delafossite CuGaO2 [R-3m], +3.38% shear strain between [1-100] and [0001] by HSE06 (remark: doubtful: the k-points may have missed a band edge, or a crossing of bands) → calculated energy band gap 2.42 eV; vs experiment: unstrained CuGaO2 (R-3m): band gap = 2.55 eV (powder, optical absorption)
ordered Cd0.375Zn0.625S0.75Te0.25 [P3m1], (0001) in-plane biaxial strain of -0.8% by r2SCAN+D3(BJ)-ATM → calculated energy band gap 0.66 eV
LaScO [P4/nmm] by PBEsol → calculated energy band gap 0.00 eV
Na2IrF6 [P-31m] by r2SCAN+rVV10 → calculated energy band gap 0.44 eV
YZrCo2 [P4/mmm] by HSE06 → calculated energy band gap 0.00 eV
GeH4 [P212121] by HSE06 → calculated energy band gap 7.22 eV
Pb3SnTi2O9 [Pm] by HSE06 → calculated energy band gap 3.48 eV
Fe2Te3O12 [P21/c] by r2SCAN+rVV10 (remark: not the ground state) → calculated energy band gap 1.56 eV
Ba3ZnSe4 [R-3c], [0001] axis strained uniaxially by -0.8% by vdW-DF2 → calculated energy band gap 2.20 eV
Mn3Co [Immm] by r2SCAN → calculated energy band gap 0.00 eV
LaAlTiO5 [C2/c], on the lattice of LaAlSiO5 by DD-r2SCANH → calculated energy band gap 6.12 eV
Ba2LuTaO6 [P4/mmm] by HSE06@PBE → calculated energy band gap 2.82 eV
rhombohedral KNbO3 [R3m], -4.5% biaxial strain parallel to (11-20), zero out-of-plane strain by DD-RSH-CAM → calculated energy band gap 4.34 eV
Ir3Co4 [R3m], [1-100] axis strained uniaxially by -2% by HSEsol → calculated energy band gap 0.00 eV
PtAg3Cu4 [Pmm2], +1.5% biaxial strain in the (100) plane by r2SCAN → calculated energy band gap 0.00 eV
Ge6S3Se2Te [Cm], (001) in-plane biaxial strain of +2.4% by HSE06 → calculated energy band gap 0.47 eV
CaIn2GeO6 [R-3], ordering with R-3 symmetry, 20% of pairs unlike by PBEsol → calculated energy band gap 1.78 eV
Bi2GeN2O2 [P-3m1] by r2SCAN → calculated energy band gap 1.26 eV
MgMn2GeO6 [R3] by PBEsol (remark: doubtful: the gap is so narrow that the bands may be crossed or inverted) → calculated energy band gap 0.10 eV
HgZnSSe [R3m] by r2SCAN → calculated energy band gap 0.15 eV
TiNbCo5Pt [Pmm2] by HSE06 → calculated energy band gap 0.00 eV
Hf3PtS2Se6 [P2/m] by HSE06+D3 → calculated energy band gap 0.88 eV
Rb2AgLaCl6 [Fm-3m], +1.5% biaxial strain in the (110) plane, other dimensions held by PBEsol+D3 → calculated energy band gap 3.29 eV
ordered Sc2Cd0.5Zn0.5Cu [R-3m], +1.5% biaxial strain parallel to (0001), zero out-of-plane strain by HSEsol+SOC → calculated energy band gap 0.00 eV